r2SCANh predicts that Sn2Ge3SiN8 (space group No. 160) (+0.75% uniaxial strain along [0001]) has a calculated smallest direct gap of 2.636 eV.
r2SCAN meta-GGA predicts that Ge2Sn4SiC (space group Amm2) has a density of electronic states g(E) within roughly 0.4 eV on either side of the Fermi level of 0.188 states/eV per atom and a highest Γ-point phonon frequency of the simulation cell of 489.2 cm⁻¹.
r2SCAN+rVV10 gives hexagonal palladium monotelluride (+1.2% uniaxial strain along [1-100]) an average volume per atom of 21.6 A^3/atom. In the lab, unstrained PdTe (P63/mmc) shows a volume of 21.17 Å³/atom (diffraction).
r2SCAN meta-GGA gives Nb2Ru2CN (space group Pm) a density of electronic states g(E) within roughly 0.2 eV on either side of the Fermi level of 0.544 states/eV per atom, a Drude ħω_p (rms average over x, y and z) of 2.966 eV and a product of resistivity and electron mean free path, averaged over directions of 16.60 10⁻¹⁶ Ω m².
SOGGA gives VRuCo2 (space group P4/mmm) a formation energy per atom of -0.17 eV atom⁻¹.
evGW0@r2SCAN gives Al2CuAsTe2 (space group No. 119) a calculated energy band gap of 1.54 eV.
PET-OMAD-S+D3(BJ) (machine-learned potential) predicts that Ga7InSe6S2 (space group No. 156) (at 0.5 GPa) (remark: without LO-TO splitting) has a highest optical phonon frequency at Γ of 330 cm⁻¹.
r2SCAN meta-GGA gives Ti4Ru3Cu (space group Pmmm) a formation energy per atom of -0.63 eV atom⁻¹.
PET-OMat-S (machine-learned potential) predicts that MgTlInCl4 (space group Cm) has a shear modulus (VRH average) of 6.11 GPa, a VRH Young's modulus of 15.09 GPa, a highest Γ-point phonon frequency of the simulation cell of 277.7 cm⁻¹, a formation energy referenced to the C2/m phases of MgTl2Cl4 and MgIn2Cl4 of 1.797 meV atom⁻¹, a Poisson's ratio (Hill) of 0.235 and a polycrystalline P-wave velocity of 2.097 km s⁻¹.
vdW-DF-C09 predicts that Fe3MoSi2 (space group No. 123) has an average volume per atom of 11.1 A^3/atom.
DFT (PBEsol) gives Zn2Cu2La (space group No. 139) (+3% biaxial strain in the (110) plane) (remark: without LO-TO splitting) a highest optical phonon frequency at Γ of 187 cm⁻¹.
vdW-DF3-opt2 predicts that TaSnTiSe6 (space group No. 156) has a density of electronic states g(E) within roughly 0.2 eV on either side of the Fermi level of 0.358 states/eV per atom.
HSE06 hybrid DFT predicts that CuAl2-type In2Ag (remark: doubtful: it includes the strain energy of another functional's geometry) has a formation energy per atom of -0.04 eV atom⁻¹.
r2SCAN meta-GGA gives cadmium carbodiimide (space group No. 166) (+1% biaxial strain in the (0001) plane) an ε(0) of 11.4.
rMS-RPBEl gives CaPdRuSi2 (space group F222) a density of electronic states g(E) within roughly 0.4 eV on either side of the Fermi level of 0.378 states/eV per atom.
HSE06 hybrid DFT gives CsAg2I3 (space group Immm) (remark: without LO-TO splitting) a highest optical phonon frequency at Γ of 113 cm⁻¹.
DFT-LDA predicts that Si4C3Ge (space group No. 121) (remark: doubtful: the gap is so narrow that the bands may be crossed or inverted) has a calculated energy band gap of 0.02 eV.
PET-MAD-S 1.6 (machine-learned potential) gives SnLiNaF6 (space group No. 149) (remark: without LO-TO splitting) a highest optical phonon frequency at Γ of 567 cm⁻¹.
WC gives TaAg2AsO6 (space group No. 2) a calculated energy band gap of 1.58 eV.
r2SCAN+rVV10 predicts that MnAu2Ga (space group Fm-3m) has a net magnetization of 1.03 Bohr magnetons per atom.
DFT (PBEsol) predicts that Sc2Sr2O5 (space group No. 12) (at 10 GPa) has a calculated energy band gap of 3.16 eV.
DFT (PBEsol) gives Ga2InScN4 (space group No. 156) (remark: without LO-TO splitting) a highest optical phonon frequency at Γ of 678 cm⁻¹.
r2SCAN meta-GGA predicts that Na2CsAs (space group No. 225) has a formation energy per atom of -0.41 eV atom⁻¹.
r2SCAN meta-GGA predicts that dipotassium ditelluride (space group No. 55) (-2.4% biaxial strain in the (001) plane, other dimensions held) has a mean nearest-neighbour distance of 3.123 Å, a shortest Te–neighbor distance in the first coordination shell of 2.853 Å and a largest Te–ligand distance in the first coordination shell of 2.853 Å.